[r2SCAN] Zr3AlC in Cmcm: mean atomic volume = 18.2 A^3/atom
[r2SCAN+U] BaCoTeO₆ in P312, no. 149: mean atomic volume = 14.4 A^3/atom
[HSE06] RhAsSe in Pmn2₁, no. 31: calculated E_gap = 0.29 eV
[r2SCAN+rVV10] TaSe₂(0001) in R-3m, no. 166: vacuum work function = 4.83 eV [experiment: TaSe2 (P63/mmc): work function = 5.5 eV (film, 4 layers, in-situ ultraviolet photoemission)]
[PBEsol] Ti₃BeC₃ in P6₃/mmc, no. 194: compression modulus = 218 GPa
[r2SCAN+rVV10] PtGeS in Pca21, (010) surface: E_surf = 1.01 J m⁻²
[PBEsol] Li₂CoZnH₆ in Fm-3m, no. 225: crystal density = 3.24 g/cc, decomposition energy (negative if stable) = 68 meV per atom, density of states at the Fermi level = 0.15 per eV per atom
[r2SCAN] ScVCrSn in F-43m: shear elastic modulus = 60 GPa, E-modulus = 148 GPa